First-principles data

compound, space group, system, expt., functional, remark, result
CaGeBr6, Fm-3m, on the lattice of SrGeBr6, -, GW (G0W0 from r2SCAN), -, calculated bandgap energy 2.00 eV
barium titanium sulfide, Pm-3m, -, "BaTiS3 (quasi-1D hexagonal, P63cm): band gap 0.28 eV (optical absorption)", HISS, doubtful, calculated bandgap energy 0.62 eV
MgZnSSe, R3m, +1% biaxial strain in the (10-10) plane, -, HSE06@PBE, -, calculated bandgap energy 2.86 eV
RbCrS2O8, P-3, +3.6% shear strain between [0001] and [1-100], -, PBEsol+SOC, -, maximum local spin moment 2.769 Bohr magnetons; magnitude of the largest atomic orbital magnetic moment 0.040 Bohr magnetons
Ga7P2As3Sb2, R3m, -, -, r2SCAN meta-GGA, -, E_form -0.36 eV per atom
ZrNbO4, Pmmm, -, -, DFT-LDA, -, electronic DOS in a window of about ±0.4 eV centered on the Fermi energy 0.456 states/eV per atom
MoNiAg2Al6, Amm2, at 3 GPa, -, r2SCAN+SOC, -, electronic DOS in a window of about ±0.2 eV centered on the Fermi energy 0.282 states/eV per atom
NbMoS4, R3m, -, -, r2SCAN+D3(BJ), -, electronic DOS in a window of about ±0.2 eV centered on the Fermi energy 0.439 states/eV per atom